Task: estimate the DFT-PBEsol result for CaHfPd<sub>10</sub> (No. 191).
Answer: volume 17 Å³/atom

Q: What does MACE-MPA-0 (machine-learned potential) give for FeCo<sub>3</sub> (No. 187)?
A: The volume is 11 Å³/atom.

Task: estimate the AM05 result for ordered Ge<sub>0.5</sub>Sn<sub>0.5</sub>O<sub>2</sub> (No. 65).
Answer: volume 11 Å³/atom

Task: estimate the PET-OMat-S (machine-learned potential) result for LuScAl<sub>4</sub>O<sub>8</sub> (No. 12).
Answer: volume 11 Å³/atom

Task: estimate the DFT-PBEsol result for aurous bromide (No. 216).
Answer: volume 28 Å³/atom
When AuBr (I41/amd) is measured, the volume is 27.85 Å³/atom (diffraction).

Q: What does WC give for LiAgB<sub>2</sub>Si<sub>2</sub> (No. 164) (at 1.5 GPa)?
A: The volume is 13 Å³/atom.

Q: What does rigid-ion Morse (force field) give for zirconium orthogermanate (No. 115) (at 12 GPa)?
A: The volume is 10 Å³/atom.
Experiment gives ZrGeO4 (I41/a) at ambient pressure a volume of 10.41 Å³/atom (diffraction).

Task: estimate the PBE+D3 result for RbAu (Pm-3m).
Answer: volume 34 Å³/atom
In the lab, it shows a volume of 34.41 Å³/atom (293 K, diffraction).

Task: estimate the PBE+D4 result for NaCaAlAs2 (Pmmm).
Answer: volume 28 Å³/atom

Q: What does DFT-PBEsol give for AgCu<sub>4</sub> (No. 12) (+2% biaxial strain in the (100) plane)?
A: The volume is 13 Å³/atom.

Task: estimate the DFT-PBEsol result for YLu<sub>2</sub>F<sub>9</sub> (No. 164) (+3% uniaxial strain along [11-20]) (remark: doubtful).
Answer: volume 14 Å³/atom

Task: estimate the DFT-PBE result for indium monobismuthide (No. 225).
Answer: volume 32 Å³/atom
As measured, InBi (P4/nmm) has a volume of 29.88 Å³/atom (diffraction).

Q: What does DFT-PBEsol give for Ba<sub>3</sub>ZrTi<sub>2</sub>O<sub>9</sub> (No. 99) (at 15 GPa)?
A: The volume is 12 Å³/atom.

Task: estimate the DFT-r2SCAN result for Ba<sub>2</sub>YInTe<sub>5</sub> (No. 36).
Answer: volume 37 Å³/atom
Experiment gives Ba2YInTe5 (Cmc21) a volume of 35.49 Å³/atom (153 K, diffraction).

Q: What does DFT-PBEsol give for NiPbS<sub>2</sub> (No. 164)?
A: The volume is 18 Å³/atom.

Task: estimate the DFT-PBEsol result for ordered Cd<sub>0.5</sub>Hg<sub>0.5</sub>S<sub>0.75</sub>Te<sub>0.25</sub> (No. 156).
Answer: volume 27 Å³/atom